First-principles data

DFT-r2SCAN predicts that Hf3Zr2O10 (hafnium zirconium oxide) (I4/mmm, #139) has an electron band mass of 1.05 m0. DFT-PBE predicts that MoCrO4 (molybdenum chromium oxide) (Cmmm, #65) has a unit-cell parameter a of 6.544 Å. vdW-DF-cx gives In3Ga2AsSb4 (R3m) (-0.8% biaxial strain in the (0001) plane) an electronic density of states near the Fermi level (within about 0.2 eV) of 0.068 states/eV per atom, a strain energy of 1.157 meV/atom and a mean in-plane normal stress in the tension-positive convention of -0.735 GPa. DFT-PBEsol gives SrSi2 (strontium silicide) (P-3m1, #164) a bulk modulus B0 of 59 GPa. Experiment gives SrSi2 (SrSi2 type, P4332) a bulk modulus of 50.3 GPa. PBE+U gives Ag14Co2O9 (silver cobalt oxide) (P-3, #147) a magnetic moment per atom of 0.26 μB per atom. DFT-PBEsol gives cubic PbTiO3 (Pm-3m, #221) an average volume per atom of 12.0 A^3/atom. Experimentally, PbTiO3 (P4mm) has a volume of 12.67 Å³/atom (158 K, diffraction). WC predicts that A15 V3Pt (+3% uniaxial strain along [001]) has an electronic density of states near the Fermi level (within about 0.2 eV) of 1.389 states/eV per atom. optB88-vdW gives B2 RuSi (+2% biaxial strain in the (001) plane, other dimensions held) an electronic density of states near the Fermi level (within about 0.2 eV) of 0.161 states/eV per atom, a Fermi-surface average of vF of 8.248 10⁵ m/s, a strain energy of 18.03 meV/atom and a mean in-plane normal stress in the tension-positive convention of 10.64 GPa. vdW-DF2 predicts that Ta2O5 (tantalum oxide) (Pbam, #55) has an E_form of -3.14 eV/atom. In experiments on Ta2O5 (phase not stated), the formation enthalpy is -489 kcal/mol (298 K). rev-vdW-DF2 gives Mg2CdZnO4 (P4mm) an electronic density of states near the Fermi level (within about 0.2 eV) of 0.037 states/eV per atom. DFT-PBE gives CsW2N6 (Fd-3m) (at 7.5 GPa) an average volume per atom of 15.9 A^3/atom. AM05 predicts that CuS (copper sulfide) (P63mc, #186) has an electronic density of states near the Fermi level (within about 0.4 eV) of 0.748 states/eV per atom. GW (G0W0@PBE) gives rock-salt BaTe (+2.4% uniaxial strain along [001], other dimensions held) a calculated band gap of 2.69 eV. DFT-PBEsol gives Hf2SnSiO8 (I-4m2, #119) an electron band mass of 0.53 m0. DFT-PBEsol predicts that Co2Ni3Si10 (R-3m) has an average volume per atom of 12.7 A^3/atom. DFT-PBEsol gives Pb2SSe (R-3m, #166) (+4.5% uniaxial strain along [0001], other dimensions held) a calculated band gap of 0.24 eV. When unstrained PbS0.5Se0.5 (alloy, Fm-3m) is measured, the band gap is 0.33 eV (300 K). DFT (LDA) predicts that GaAlSb2 (gallium aluminum antimonide) (P-4m2, #115) has a calculated band gap of 0.17 eV. DFT-PBE gives Pb2SnTiO6 (R3m) (-1% biaxial strain in the (0001) plane) an average volume per atom of 13.3 A^3/atom. PET-OMat-S (machine-learned potential) predicts that intermetallic RhCu2Al6 (C2/m, #12) (+2% uniaxial strain along [100], other dimensions held) has a strain energy of 3.455 meV/atom and an applied uniaxial stress (σ > 0 for tension) of 3.271 GPa. HSE06@PBE predicts that InAlN2 (indium aluminum nitride) (P3m1, #156) (+2% uniaxial strain along [0001], other dimensions held) has a calculated band gap of 1.72 eV. As measured, Al0.5In0.5N (alloy, wurtzite, P63mc) has an optical gap of 2.56 eV (film, sputtered on sapphire, degenerate n-type 10^20-10^21 cm-3, Burstein-Moss shifted). DFT-PBE gives Hf2ZrTi2N5 (hafnium zirconium titanium nitride) (Cm, #8) (+2.4% biaxial strain in the (010) plane) a calculated band gap of 0.00 eV. GFN1-xTB (tight binding) gives Al2PAs (Cm, #8) an average volume per atom of 21.5 A^3/atom. DFT-PBE gives Ba3TaTi2O9 (P4/mmm) (+1.12% shear strain between [100] and [001]) (remark: doubtful) an electronic density of states near the Fermi level (within about 0.4 eV) of 0.196 states/eV per atom. DFT-PBE predicts that HgBiO2 (mercury bismuth oxide) (P4mm, #99) (at 2 GPa) has a ΔV/V0 of -8.201 %.